Simulation summary

compound  symmetry  method  result  lab value
Nb₄O₅  P4₂/nmc, tetragonal  DFT-r2SCAN  a-axis length 6.661 Å; c-axis lattice parameter 4.811 Å  a = 6.651, c = 4.814 Å (diffraction)
CeSb  Fm3̄m, cubic  DFT-PBEsol  a-axis length 6.263 Å; density 7.079 g/cm3; average distance from each atom to its closest neighbor 3.132 Å; smallest interatomic separation 3.132 Å  a = 6.4 Å (NaCl type (B1))